Within AM05, Al2VTi2 in Amm2 is found to have a near-Fermi-level density of states (DOS, window half-width ≈ 0.2 eV) of 0.927 states/eV per atom.

Within PET-MAD-S 1.6 (machine-learned potential), Sn5GeC4 in Imm2 is found to have a polycrystalline shear wave velocity of 3.105 km/s and a Debye temperature Θ_D from the average sound velocity of 392.6 K.

GeSiS4 in I-4 was studied in DFT (PBEsol), where its ΔH_f equals -0.5 eV/atom.

TlCuTe in P4/nmm was studied in rVV10, where its ΔH_f equals -0.1 eV/atom.

Ga2InP2Sb in Imm2 (uniaxial ε_[010] = -2.25%, ε_⊥ = 0) was studied in PET-OMAD-S (machine-learned potential) (remark: without LO-TO splitting), where its highest optical phonon frequency at Γ equals 337 cm^-1.

Within r²SCAN+SOC, GaInCa6O2 in Fm-3m (pressure: 4 GPa) is found to have an atomic volume of 21 Å³ per atom.

Within HSEsol, Ba3Zn3SbAs2H3 in R3 is found to have a calculated energy gap of 1.8 eV.

wurtzite GaAs in P63mc was studied in GFN1-xTB (tight binding), where its atomic volume equals 24 Å³ per atom. Experimentally, GaAs (F-43m) has a volume of 22.59 Å³/atom (diffraction).

Within DFT (LDA), RhRu in P4/nmm is found to have a near-Fermi-level density of states (DOS, window half-width ≈ 0.2 eV) of 1.020 states/eV per atom and an avg. Fermi velocity v_F of 5.642 10⁵ m/s.

Sn8AgIn in C222 was studied in HISS, where its near-Fermi-level density of states (DOS, window half-width ≈ 0.2 eV) equals 0.408 states/eV per atom.

Within SCAN+rVV10, SnPd5 in R32 is found to have a near-Fermi-level density of states (DOS, window half-width ≈ 0.2 eV) of 0.599 states/eV per atom.

Within vdW-DF-cx, MnO (manganous oxide) in Cmc2_1 ((001) biaxial strain, ε = -1%) is found to have a largest on-site spin moment of 4.179 μ_B. As measured, unstrained MnO (Fm-3m) has an ordered moment of 4.58 μB (for Mn).

SnSi7 in P-4m2 ((001) biaxial strain, ε = +1.2%) was studied in rSCAN, where its calculated lowest direct bandgap equals 0.491 eV.

Within PET-OMAD-S (machine-learned potential), AlIn3As4 in P3m1 is found to have a lattice thermal conductivity at room temperature, averaged over x, y and z of 12.60 W m⁻¹ K⁻¹, an in-plane (⊥ c) lattice thermal conductivity at room temperature of 14.09 W m⁻¹ K⁻¹, a lattice thermal conductivity κ_L along c at room temperature of 9.631 W m⁻¹ K⁻¹ and a mean κ_lat of the monoisotopic crystal at room temperature of 12.62 W m⁻¹ K⁻¹.

GeBi2S2Te2 in R3m was studied in r²SCAN+rVV10, where its wavenumber of the lowest-lying optical phonon at the Brillouin zone centre (negative if imaginary) equals 31.70 cm^-1.

AuLuO2 in R-3m was studied in MACE-MPA-0 (machine-learned potential), where its bulk modulus B_0 equals 130 GPa.

Y2C (yttrium hypocarbide) in P6_3/mmc was studied in rSCAN (remark: doubtful: it includes the strain energy of another functional's geometry), where its ΔE relative to R-3m equals 32.84 meV atom⁻¹.

K4ICl7 in P1 was studied in MS0 (remark: doubtful), where its hole conductivity effective mass (directional harmonic mean) equals 0.881 m₀.

AlSb (aluminium antimonide) was studied in DFT (r2SCAN), where its calculated energy gap equals 1.5 eV. In the lab, it shows a band gap of 1.63 eV (300 K, bulk).

Al2AsSb in I-42d was studied in hybrid DFT (HSE06), where its calculated energy gap equals 1.9 eV.

Within vdW-DF2, Zr2Ti in I4/mmm (in the HfZr2 lattice) is found to have a near-Fermi-level density of states (DOS, window half-width ≈ 0.2 eV) of 2.018 states/eV per atom and an avg. Fermi velocity v_F of 2.281 10⁵ m/s.

Within DFT (r2SCAN), Ag3RbTe2 in P-3m1 ((0001) biaxial strain, ε = +0.8%) is found to have an a-axis lattice constant of 5.962 angstrom, a c-axis length of 7.152 angstrom, a theoretical density of 5.009 g/cm³, an average nearest-neighbor distance of 2.860 angstrom, a minimum distance from Rb to its nearest neighbors of 3.764 angstrom and a longest Rb–neighbour distance in the first coordination sphere of 3.764 angstrom.

Within hybrid DFT (HSE06), SnAg2BaO4 in I222 (remark: without LO-TO splitting) is found to have a highest optical phonon frequency at Γ of 635 cm^-1.

Within DFT (PBEsol), RhIrBaO6 in P312 (+1% [0001] uniaxial strain) is found to have a wavenumber of the lowest-lying optical phonon at the Brillouin zone centre (negative if imaginary) of 81.95 cm^-1.

Within DFT (r2SCAN), Bi2AuAgO4 in C2/m is found to have a calculated energy gap of 1.5 eV.

Within r²SCAN+D3(BJ), monoclinic Cu2SiS3 in Cc (+3% biaxial strain parallel to (001), zero out-of-plane strain) is found to have a mean high-frequency relative permittivity of 7.774 and a static refractive index n(0) averaged over directions of 2.788.

Within DFT (r2SCAN), In2Ga4AsP3Bi2 in C2 is found to have a theoretical density of 5.824 g/cm³, an average nearest-neighbor distance of 2.495 angstrom, an a-axis lattice constant of 5.886 angstrom, a cell parameter along the b axis of 18.01 angstrom, a c-axis length of 5.886 angstrom and a cell angle beta (conventional cell) of 90.72 degrees.

Within optB86b-vdW, Fe2Ni2Al in R-3m is found to have a near-Fermi-level density of states (DOS, window half-width ≈ 0.2 eV) of 1.050 states/eV per atom, a spin polarisation near the Fermi level of -55.45 % and a largest on-site spin moment of 2.364 μ_B.

Within PET-MAD-S 1.6 (machine-learned potential), Zn2Cd3STe4 in Cm ((010) biaxial strain, ε = -1.2%) is found to have an atomic volume of 30 Å³ per atom.

Within r²SCAN+rVV10, Cd2Sn2SeTe3 in R3m (in the Sn2Ge2SeTe3 lattice) is found to have a near-Fermi-level density of states (DOS, window half-width ≈ 0.2 eV) of 0.194 states/eV per atom.

Within DFT (LDA), CuLaO3 in R-3c (uniaxial ε_[0001] = +2.4%, ε_⊥ = 0) is found to have a near-Fermi-level density of states (DOS, window half-width ≈ 0.2 eV) of 0.283 states/eV per atom.

NbRbS3 in Cmc2_1 was studied in PET-OMat-S (machine-learned potential), where its wavenumber of the lowest-lying optical phonon at the Brillouin zone centre (negative if imaginary) equals -40.09 cm^-1.